First-principles data

We ran PET-OMat-S (machine-learned potential) on cubic CsGeI3 (space group Pm-3m) and found that its V/N is 44 Å³ per atom. In experiments on CsGeI3 (R3m), the volume is 42.79 Å³/atom (293 K, diffraction). When antifluorite Li₂Te is calculated with RPBE+D3, the V/N is 22 Å³ per atom. As measured, Li2Te (Fm-3m) has a volume of 22.93 Å³/atom (diffraction). We ran LAK on KCuCl3 (space group Pm-3m) and found that its V/N is 23 Å³ per atom. In experiments on KCuCl3 (P21/c), the volume is 24.06 Å³/atom (diffraction). When trigonal Zn₂NBr (space group P3m1, #156) is calculated with PBE+D3(BJ), the V/N is 18 Å³ per atom. When RuCu3 (space group P4/mmm) is calculated with LDA, the V/N is 12 Å³ per atom. When CuPt-ordered GaAlAs₂ is calculated with r²SCAN+D3(BJ), the V/N is 23 Å³ per atom. We ran GFN1-xTB (tight binding) on orthorhombic Ge₄Si (space group Imma, #74) (ε_biax = -1% in the (010) plane) and found that its V/N is 24 Å³ per atom. When orthorhombic GaAl₃As₄ (space group Amm2, #38) (uniaxial strain ε = -3% along [100]) is calculated with PBEsol, the V/N is 22 Å³ per atom. We ran EAM (force field) on rhombohedral FePd₄ (space group R3̄m, #166) and found that its V/N is 14 Å³ per atom. We ran PET-MAD-S 1.6 (machine-learned potential) on rhombohedral Pb₂TeS (space group R3̄m, #166) and found that its V/N is 31 Å³ per atom. When orthorhombic TiSiO₄ (space group Cmmm, #65) (ε_biax = -1.6% in the (010) plane) is calculated with rigid-ion Morse (force field), the V/N is 9 Å³ per atom. We ran PET-MAD-S 1.6 (machine-learned potential) on trigonal CdMgTe₂ (space group P3m1, #156) (ε_biax = +1.6% in the (0001) plane) and found that its V/N is 35 Å³ per atom. We ran PBE on rhombohedral RuPdSi₄ (space group R3̄m, #166) and found that its V/N is 16 Å³ per atom. When Nb2TiN3 (space group P2/m) is calculated with PET-OMat-S (machine-learned potential), the V/N is 11 Å³ per atom. When monoclinic Ag₂Cu₃NiSn₂ (space group Pm, #6) (uniaxial strain ε = +2% along [001]) is calculated with PBEsol, the V/N is 15 Å³ per atom. When SnGe3Se4 (space group Cm) is calculated with PBEsol, the V/N is 23 Å³ per atom. We ran PBE+D3(BJ) on hexagonal MoReS₄ (space group P6̄m2, #187) (pressure: 2 GPa) and found that its V/N is 16 Å³ per atom. When SnPb3Te4 (space group R3m) is calculated with optB88-vdW, the V/N is 37 Å³ per atom. We ran PET-OMat-S (machine-learned potential) on orthorhombic TiTaSi₄ (space group F222, #22) and found that its V/N is 14 Å³ per atom. When rhombohedral Cr₃SnN (space group R3̄m, #166) is calculated with MACE-MPA-0 (machine-learned potential), the V/N is 12 Å³ per atom. When orthorhombic KLiTa₂O₆ (space group Pmm2, #25) is calculated with PBEsol, the V/N is 13 Å³ per atom. When trigonal RbAg₃O₂ (space group P3̄m1, #164) is calculated with PBE, the V/N is 26 Å³ per atom. When trigonal W₂Se₃Te (space group P3m1, #156) (P3m1 configuration, 24% heteroatomic pairs) is calculated with PET-OMAD-S+D3(BJ) (machine-learned potential), the V/N is 20 Å³ per atom. We ran PBEsol on rhombohedral GaAlO₃ (space group R3̄, #148) and found that its V/N is 9 Å³ per atom. When cubic Li₂PdGa (space group F4̄3m, #216) is calculated with PBEsol, the V/N is 14 Å³ per atom. We ran MACE-MPA-0 (machine-learned potential) on rhombohedral Sc₃InN₄ (space group R3̄m, #166) and found that its V/N is 12 Å³ per atom. When tetragonal Cu₂PbSnTe₄ (space group I4̄, #82) (ε_biax = +0.8% in the (100) plane) is calculated with PBE+D3, the V/N is 33 Å³ per atom. We ran LDA on tetragonal Pb₃CdTe₄ (space group P4/mmm, #123) and found that its V/N is 31 Å³ per atom. We ran LDA on tetragonal Zn₂SeTe (space group P4̄m2, #115) and found that its V/N is 25 Å³ per atom. When rhombohedral Tl₃SbS₃ (space group R3m, #160) is calculated with SevenNet-0 (machine-learned potential), the V/N is 30 Å³ per atom. We ran LDA on wurtzite InSb (uniaxial strain ε = -1.5% along [11̄00]) and found that its V/N is 34 Å³ per atom. In the lab, unstrained InSb (F-43m) shows a volume of 33.85 Å³/atom (diffraction). We ran PBEsol+U on orthorhombic SnSi₂O₆ (space group C222, #21) (pressure: 3 GPa) and found that its V/N is 15 Å³ per atom.